PbPd2Gd2 (space group #127) was studied in PBE+U, where its ΔH_f equals -0.79 eV atom⁻¹.

Within MACE-MPA-0 (machine-learned potential), Be2HfCo (space group Fm-3m) is found to have an elastic constant C11 of 106.0 GPa, an elastic constant C12 of 154.9 GPa and an elastic constant C44 of 70.26 GPa.

Within GGA-PBEsol, magnesium sulphide (space group #186) is found to have a direction-averaged hole mass m_h (harmonic mean) of 0.741 mₑ.

Within r²SCAN, Ti2Si3C5 (space group P3m1) (at 8 GPa) is found to have an electron effective mass m* of 0.67 mₑ.

NbBiLi2O6 (space group #38) (uniaxial [010] strain of +3%) was studied in revPBE, where its theoretical minimum direct band gap equals 0.596 eV.

Within LAK, CdSn3O4 (space group P4mm) is found to have a theoretical band gap E_g of 0.44 eV.

diamond cubic silicon (space group #227) was studied in GGA-PBE, where its volume per atom equals 20.4 Å^3/atom. Measurements on Si (Fd-3m) find a volume of 20.02 Å³/atom (298 K, diffraction).

Within PET-OMAD-S (machine-learned potential), a sheet of germanium monoselenide is found to have a mean in-plane stiffness (2D Young's modulus) of 38.16 N/m.

Ga2InP3 (space group #21) was studied in PET-OMat-S+D3(BJ) (machine-learned potential), where its volume per atom equals 21.9 Å^3/atom.

Within r²SCAN, NaGe2 (space group #164) (fixed SrGe2 cell) is found to have a theoretical band gap E_g of 0.00 eV.

Within HSE06@PBE, HfPtPbO4 (space group #107) is found to have a theoretical minimum direct band gap of 1.901 eV.

Within GGA-PBEsol, SiGe3O8 (space group C2) is found to have an electron effective mass m* of 0.50 mₑ.

ordered SnS0.5Se0.5 (space group #166) was studied in GGA-PBE, where its D_calc equals 5.507 g cm⁻³, its average nearest-neighbor distance equals 2.953 Å, its a equals 4.206 Å, its cell length c equals 20.57 Å and its average nearest-neighbor distance at the 6-coordinate Sn site equals 2.973 Å.

Within GW (G0W0@PBE), lanthanum yttrium oxide (space group #156) is found to have a theoretical band gap E_g of 5.46 eV.

Within DFT-LDA, SnTiBa2O6 (space group #123) is found to have a volume per atom of 13.0 Å^3/atom.

Within r2SCAN+D4, a sheet of BiSbTe3 (biaxial in-plane strain ε = +3%) is found to have an E(ε) − E(0) of 13.42 meV/atom and a mean normal membrane stress (tension positive) of 2.122 N/m.

PdTeSe (space group #156) (-2% (11-20) biaxial strain) was studied in PBE+D3(BJ), where its electronic DOS in a window of about ±0.2 eV centered on the Fermi energy equals 0.472 states/eV per atom, its E(ε) − E(0) equals 6.469 meV/atom and its avg. in-plane stress (+ = tension) equals -2.435 GPa.

Sc2GaAlO6 (space group R3) was studied in MACE-MPA-0 (machine-learned potential) (remark: without LO-TO splitting), where its top zone-centre optical mode equals 652 cm-1.

zinc-blende InP (space group F-43m) (-2% uniaxial strain along [110]) was studied in GFN1-xTB (tight binding), where its lowest optical phonon frequency at Γ (imaginary shown as negative) equals 334.6 cm-1.

Within GGA-PBE, NbTa5N6 (space group #8) (under 5 GPa pressure) is found to have an electronic DOS in a window of about ±0.4 eV centered on the Fermi energy of 0.113 states/eV per atom.

ordered Ga0.75Al0.25P (space group #8) was studied in HSE06@PBE, where its theoretical minimum direct band gap equals 2.606 eV.

Within GGA-PBE, NbHf2O6 (space group #164) (uniaxial [0001] strain of -2.4%) is found to have an a of 3.597 Å, a cell length c of 8.584 Å, a D_calc of 9.427 g cm⁻³, an average nearest-neighbor distance of 2.164 Å, a shortest Hf nearest-neighbour distance of 2.170 Å and a maximum first-shell bond length around hafnium of 2.197 Å.

A sheet of ZrHfS2Se2 (biaxial in-plane strain ε = +2%) was studied in GGA-PBEsol, where its electron affinity equals 5.26 eV.

GeSi6C7 (space group #160) (under 6 GPa pressure) was studied in DFT-LDA, where its electronic DOS in a window of about ±0.4 eV centered on the Fermi energy equals 0.210 states/eV per atom.